DFT results

formula, space group, method, result, experiment
Ti2VPt, P4/mmm, r²SCAN, largest sphere-integrated spin magnetisation 1.34 μB, -
Cu2In2Sn, C2/c, HSE06, calculated E_gap 0.0 eV, -
LaRu2, #194, r²SCAN, mean atomic volume 19 Å3/atom, LaRu2 (Fd-3m): volume 19.49 Å³/atom (diffraction)
TlSr2TaO6, #14, r2SCAN + spin-orbit coupling, valence-band spin splitting Δ_v 0.00 meV; valence-band spin-splitting coefficient α 0.00 eV Å; spin splitting Δ_CB 0.00 meV; conduction-band spin-splitting coefficient α 0.00 eV Å, -